Calculated properties

We ran DFT-r2SCAN on TiRu$_3$Al$_5$ intermetallic (Imm2) (under 2.5 GPa) and found that its cell volume per atom is 16.4 A^3/atom.

When the iron boride FeB$_2$ (P6/mmm) is calculated with DFT-r2SCAN, the calculated VBM–CBM gap is 0.00 eV.

We ran SevenNet-l3i5 (machine-learned potential) on the cesium potassium sodium arsenide CsKNaAs (P-3m1) (keeping the CsKNaP lattice) and found that its G$_{VRH}$ is 9.85 GPa, its polycrystalline Young's modulus (Hill) is 25.46 GPa, its elastic stiffness constant C$_{11}$ is 32.60 GPa, its elastic stiffness constant C$_{12}$ is 15.18 GPa, its elastic stiffness constant C$_{13}$ is 12.81 GPa and its elastic stiffness constant C$_{33}$ is 36.87 GPa.

When Fe$_7$Pt$_3$PdNi$_3$ intermetallic (P4mm) (keeping the Fe$_7$Co$_3$PdNi$_3$ lattice) is calculated with DFT-r2SCAN (remark: doubtful: it relaxed to a cell whose proportions differ from the given one's by over 8%), the elastic stiffness constant C$_{13}$ is 292.7 GPa, the elastic stiffness constant C$_{33}$ is 331.2 GPa, the elastic stiffness constant C$_{44}$ is 130.5 GPa, the maximum local spin moment is 3.199 μB, the Voigt-Reuss-Hill Poisson ratio ν$_{VRH}$ is 0.404 and the longitudinal sound speed in the polycrystalline material is 5.368 km s⁻¹.

When BaSnO$_2$Br$_2$ (P4mm) is calculated with r²SCAN+rVV10, the ρ is 5.670 g cm⁻³, the average distance from each atom to its closest neighbor is 2.567 Å, the a is 3.878 Å, the length of lattice vector c is 8.719 Å and the average nearest-neighbor distance at the 4-coordinate Ba site is 2.676 Å.

When Mn$_3$FeRu$_{12}$ intermetallic (Im-3m) is calculated with MACE-MPA-0 (machine-learned potential), the minimum optical phonon frequency ω$_{min}$ at the Γ point (imaginary modes negative) is 96.20 cm⁻¹.

We ran DFT-r2SCAN on the barium palladium antimonide BaPd$_2$Sb$_2$ (I4/mmm) (+1.2% strain applied along the [100] axis) and found that its N(E) within ~0.2 eV of E$_F$ is 0.404 states/eV per atom, its E$_{strained}$ − E$_{unstrained}$ is 1.055 meV/atom and its σ$_{uniaxial}$ (tensile > 0) is 1.164 GPa.

We ran GLLB-SC on the beryllium cadmium sulfide BeCd$_3$S$_4$ (I-42m) and found that its hole effective mass m$_h$* harmonically averaged over directions is 0.476 m_e.

We ran MACE-MPA-0 (machine-learned potential) on beta-CuGaO$_2$ (ε$_{biax}$ = -1.6% in the (010) plane) and found that its E$_{strained}$ − E$_{unstrained}$ is 1.871 meV/atom and its half-trace of the in-plane stress tensor (compression negative) is -1.085 GPa.

When SrPbMo2O8 (I-4) (+1.6% uniaxial strain along [001]) is calculated with DFT-HSE06, the calculated minimum direct band gap is 4.747 eV, the E$_{strained}$ − E$_{unstrained}$ is 0.700 meV/atom and the σ$_{uniaxial}$ (tensile > 0) is 1.113 GPa.

We ran DFT (LDA) on NiAs-type MgTe and found that its hole effective mass m$_h$* harmonically averaged over directions is 0.281 m_e.

We ran DFT-r2SCAN on MnFe$_3$ intermetallic (P4/mmm) (remark: doubtful: it includes the strain energy of another functional's geometry) and found that its heat of formation is 0.17 eV per atom.

When SrMg$_5$ intermetallic (P6/mmm) is calculated with SevenNet-l3i5 (machine-learned potential), the minimum optical phonon frequency ω$_{min}$ at the Γ point (imaginary modes negative) is 67.47 cm⁻¹.

We ran PBEsol+D3(BJ)+SOC on C$_3$H$_{12}$AlN (R3m) (under 3 GPa) (remark: doubtful) and found that its effective mass of electrons is 1.65 m_e.

When PbSi$_6$C$_3$Ge$_4$ (Cm) is calculated with DFT (LDA) (remark: doubtful: it includes the strain energy of another functional's geometry), the heat of formation is 0.18 eV per atom.

We ran DFT-HSE06 on CuFeBi intermetallic (P4/nmm) (-0.8% strain applied along the [001] axis) and found that its calculated VBM–CBM gap is 0.00 eV.

We ran r²SCAN+D3(BJ) on the aluminum selenide Al$_2$Se$_5$ (C2/m) (under 3 GPa) and found that its a is 12.13 Å, its length of lattice vector b is 3.723 Å, its length of lattice vector c is 8.580 Å, its ρ is 4.725 g cm⁻³, its average distance from each atom to its closest neighbor is 2.394 Å and its shortest Al nearest-neighbour distance is 2.321 Å.

When Sr2RuZnO6 (I4/m) is calculated with PBEsol+SOC, the calculated VBM–CBM gap is 0.00 eV.

We ran r²SCAN+rVV10 on Co$_3$NiAl$_4$ intermetallic (P3m1) and found that its net magnetic moment μ is 0.65 μ_B/atom.

We ran PET-OMAD-S+D3(BJ) (machine-learned potential) on delafossite CuAlO$_2$ (R-3m) and found that its cell volume per atom is 9.7 A^3/atom. When it is measured, the volume is 10.04 Å³/atom (diffraction).

We ran MS-PBEl on CrGeO$_3$ (Pmma) (without spin polarization) and found that its calculated VBM–CBM gap is 0.00 eV.

We ran rVV10 on C12H9NOS2 (P21/c) (at 2 GPa) (remark: doubtful: the cell isn't fully relaxed) and found that its effective mass of electrons is 3.54 m_e.

When SiO$_2$ (P6$_2$22) is calculated with SevenNet-0 (machine-learned potential), the relative energy vs. the Fd-3m polymorph is -0.26 meV/atom.

We ran DFT-HSE06 on the lanthanum iron zinc carbide LaFe$_2$Zn$_2$C (P4/mmm) (keeping the LaRu$_2$Zn$_2$C lattice) and found that its calculated VBM–CBM gap is 0.00 eV.